DFT results

Crystal, Space group, System, Theory, Average volume per atom [Å3/atom], experiment
Cd4HgSeTe4, "R3m, no. 160", -, r2SCAN, 34.0, -
Ca2InGaN2, P4mm, at 9 GPa, vdW-DF3-opt1, 15.3, -
HfO2, P42/nmc, at 2.5 GPa, r2SCAN, 10.8, HfO2 (P21/c) at ambient pressure: volume = 11.53 Å³/atom (diffraction)
L12 CuPt3, "Pm-3m, no. 221", -, MEAM (force field), 14.4, -
Al2AuZr, "P4/mmm, no. 123", -, OFR2, 17.1, -
ordered InP0.8Sb0.2, "Cm, no. 8", +2% strain applied along the [100] axis, PET-OMAD-S+D3(BJ) (machine-learned potential), 26.4, -
Sn4SrSe2S3, "Immm, no. 71", -, r2SCAN, 26.5, -
wurtzite MgTe, "P63mc, no. 186", -, PET-OMat-S (machine-learned potential), 34.5, volume = 32.42 Å³/atom (diffraction)
Sr4Sb2O, "I4mm, no. 107", -, HSE06, 30.6, -
Cd2Mg3ZnS6, P1, -, r2SCAN0, 22.8, -
Cu4SO3, "I-42m, no. 121", -, MACE-MPA-0 (machine-learned potential), 12.6, -
Cd4SSe2Te, "I-42m, no. 121", -, PBEsol, 28.6, -
Ag2SrGeS3Se, "P1, no. 1", -, HISS, 23.4, -
Cd2ZnSSe2, "P3m1, no. 156", -, PBEsol, 20.0, -
Hf2SiO, "P63/mmc, no. 194", -, MS2, 14.2, -
Sr2MgIn3, Cm, -, PBEsol, 29.1, -